Compound & Symmetry & System & Method & Remark & Result & measured \\
\hline
GdO2Y & R3m & +2% biaxial strain in the (0001) plane, other dimensions held & PBE & - & mean magnitude of the group velocity on the Fermi surface 1.583 10⁵ m/s; maximum spin magnetic moment on a single atom 6.894 Bohr magnetons; ΔE vs. the undeformed cell 8.709 meV/atom; average in-plane stress (tensile positive) 4.225 GPa & - \\
Sb2SiZn & P4/mmm & - & MACE-MPA-0 (machine-learned potential) & doubtful: it relaxed to a cell whose proportions differ from the given one's by over 8%; without LO-TO splitting & maximum zone-center phonon frequency (no LO-TO splitting) 119 cm^-1 & - \\
CInNTi & P4/mmm & - & SevenNet-0 (machine-learned potential) & doubtful: it relaxed to a cell whose proportions differ from the given one's by over 8% & heat of formation -0.07 eV/atom & - \\
CaLi2O4Si & P3121 & +1.2% uniaxial strain along [0001] & rigid-ion Morse (force field) & - & cell volume per atom 11.1 Å³ per atom & unstrained CaLi2O4Si (I-42m): volume = 10.33 Å³/atom (diffraction) \\